Computed values

At the LAK level, C4 Mo1 Ti2 Zr1 [P2/m] (remark: doubtful: it includes the strain energy of another functional's geometry) shows an E_form of -0.7 eV per atom. According to PBE, Ag3 Cu2 Pd1 Sn2 [Pm] has an E_form of -0.1 eV per atom. At the optB88-vdW level, ordered HfSe1.5Te0.5 [P3m1] (remark: doubtful: the gap is so narrow that the bands may be crossed or inverted) shows a calculated band gap of 0.0 eV. According to PBE, Lu2ScAlO6 [I4/m] (remark: doubtful: it includes the strain energy of another functional's geometry) has an E_form of -3.3 eV per atom. According to PBE+D3(BJ), Mg3 P2 [Pn-3m] (remark: doubtful) has an average high-frequency dielectric constant of 8.189 and a polarization-averaged long-wavelength refractive index of 2.862. At the PBE+D3(BJ) level, TaW3Se5Te3 [Pm] (-1.5% uniaxial strain along [100]) shows a strain energy per atom of 2.553 meV/atom and a uniaxial normal stress (compression negative) of -2.444 GPa. According to PBE+SOC, Ni1 Si2 [Fm-3m] has a density of states within about 0.2 eV of the Fermi energy of 0.296 states/eV per atom and a mean Fermi velocity ⟨v_F⟩ of 6.589 10⁵ m/s. According to PBEsol, Ir1 Th1 Zn1 [P-62m] has an E_form of -0.7 eV per atom. According to PBE, Au1 Bi2 Tl1 [P4/mmm] (remark: doubtful: the cell is unstable against strain in DFT) has an elastic stiffness coefficient c11 of 46.25 GPa, an elastic stiffness coefficient c12 of 70.65 GPa, an elastic stiffness coefficient c13 of 46.73 GPa, an elastic stiffness coefficient c33 of 55.14 GPa and an elastic stiffness coefficient c44 of 4.39 GPa. According to PBEsol, Hf1 Nb1 O4 [R-3m] (-3% (0001) biaxial strain) has an average volume per atom of 10 Å³ per atom. According to r2SCAN, C1 N1 V2 [P4/mmm] (-2.4% (110) biaxial strain) has a density of states within about 0.2 eV of the Fermi energy of 0.612 states/eV per atom, a mean Fermi velocity ⟨v_F⟩ of 4.900 10⁵ m/s, a strain energy per atom of 26.39 meV/atom and an average of the two in-plane principal stresses (tension taken as positive) of -21.09 GPa. According to PBE, Cu2 Mg1 S4 Sn1 [P-3m1] (P = 6 GPa) has a unit-cell parameter a of 3.677 Å, a cell parameter along the c axis of 14.03 Å, a ρ_calc of 4.028 g/cm3, an avg. NN distance r_NN of 2.202 Å, a shortest Sn–X distance (X in the first shell) of 2.597 Å and a maximum first-shell Sn–neighbour separation r_max of 2.597 Å. According to WC, Ag3 Co3 Sn2 [R3m] (opposite spins on successive (10-10) layers) has a magnetic moment per atom of 0.0 Bohr magnetons per atom. According to PBEsol, ordered Cd0.5Hg0.5S0.5Se0.5 [R3m] (uniaxial [0001] strain of -1.5%, laterally clamped) has a calculated band gap of 0.0 eV. At the optB88-vdW level, Co2 Ni1 Pd1 [P2_1/m] shows a density of states within about 0.2 eV of the Fermi energy of 1.121 states/eV per atom, a spin polarization near the Fermi level of -73.94 % and a highest spin moment of any atom of 1.725 μ_B. At the PBE level, Ag1 Al1 Ni2 [P3m1] (-3.6% (10-10) biaxial strain) shows a cell parameter along the c axis of 8.062 Å, a ρ_calc of 7.946 g/cm3, an avg. NN distance r_NN of 2.472 Å, a shortest Al–X distance (X in the first shell) of 2.404 Å, a maximum first-shell Al–neighbour separation r_max of 2.804 Å and a lattice strain Δd/d_0 of the (10-10) planes of 4.023 %. At the SCAN level, C2 Si1 V1 [P3m1] (remark: doubtful) shows a density of states within about 0.2 eV of the Fermi energy of 0.201 states/eV per atom. At the r²SCAN+D4 level, Ga1 P1 [R-3m] (+2% (11-20) biaxial strain) (remark: without LO-TO splitting) shows a highest optical phonon frequency at Γ of 450 1/cm. In experiments on unstrained Ga1 P1 (F-43m), the highest zone-centre phonon is 366 cm⁻¹ (300 K, infrared reflectivity). At the PBE level, In1 K2 Tl1 [F-43m] (uniaxial strain ∥ [110]: -1.6%) shows a ρ_calc of 4.808 g/cm3, an avg. NN distance r_NN of 3.509 Å, a shortest K–X distance (X in the first shell) of 3.531 Å, a maximum first-shell K–neighbour separation r_max of 3.561 Å and an average lateral strain of 0.625 %. According to PBEsol, 1T-TaSe2 [P-3m1] (-2% (0001) biaxial strain) has a density of states within about 0.2 eV of the Fermi energy of 0.476 states/eV per atom and a mean Fermi velocity ⟨v_F⟩ of 5.956 10⁵ m/s. According to LDA, NiAs-type TiSb (uniaxial strain ∥ [0001]: +3%) has a density of states within about 0.2 eV of the Fermi energy of 0.980 states/eV per atom, a mean Fermi velocity ⟨v_F⟩ of 2.480 10⁵ m/s, a strain energy per atom of 4.542 meV/atom and a uniaxial normal stress (compression negative) of 1.904 GPa. At the LDA level, monoclinic ZrO2 [P21/c] (+0.75% biaxial strain in the (001) plane) shows an average volume per atom of 11 Å³ per atom. In experiments on unstrained ZrO2 (P21/c), the volume is 11.88 Å³/atom (diffraction). At the PBE level, C4 Hf1 Nb2 Ta1 [C2/m] shows a density of states within about 0.2 eV of the Fermi energy of 0.313 states/eV per atom. At the MACE-MPA-0 (machine-learned potential) level, EuTl2 [P63/mmc] shows an average volume per atom of 31 Å³ per atom. Measurements on EuTl2 (P63/mmc) find a volume of 29.14 Å³/atom (diffraction).